Calculated properties

When CsPd2AlGe (space group P4/nmm, no. 129) is calculated with r2SCAN+rVV10, the B_0 is 30 GPa. We ran r2SCAN meta-GGA on TlCuGaO4 (space group P21/m, no. 11) and found that its formation energy is -1.22 eV atom⁻¹. We ran r2SCAN meta-GGA on NiSc2S3 (space group C2/c) and found that its magnetization M is 0.00 μB per atom. When SeO2 (space group P212121, no. 19) is calculated with r2SCAN+rVV10, the cell volume per atom is 14.3 Å³ per atom. In experiments on SeO2 (P42/mbc), the volume is 14.58 Å³/atom (139 K, diffraction). When Hf6O11F2 (space group P-1) is calculated with r2SCAN meta-GGA, the B_0 is 132 GPa. We ran HSE06 hybrid DFT on CaZr4O9 (space group C2/m, no. 12) and found that its theoretical band gap is 3.46 eV. When CuAlTe2 (space group P21/c, no. 14) is calculated with r2SCAN+rVV10, the formation energy is -0.34 eV atom⁻¹. We ran r2SCAN meta-GGA on BaCu2GeSe2S2 (space group Ama2, no. 40) and found that its cell volume per atom is 23.7 Å³ per atom. We ran r2SCAN+rVV10 on K2Si7As6 (space group C2/m, no. 12) and found that its D_calc is 3.11 g/cm3, its ΔE vs. competing phases is 36 meV atom⁻¹ and its cohesive energy E_c is 3.86 eV atom⁻¹. When Y2HfO5 (space group C2/c, no. 15) is calculated with r2SCAN meta-GGA, the formation energy is -3.80 eV atom⁻¹. We ran r2SCAN meta-GGA on KNaThIn2Pb3 (space group Pmm2, no. 25) and found that its formation energy is -0.28 eV atom⁻¹. When full-Heusler ScCo2Si is calculated with r2SCAN meta-GGA, the cell volume per atom is 12.5 Å³ per atom.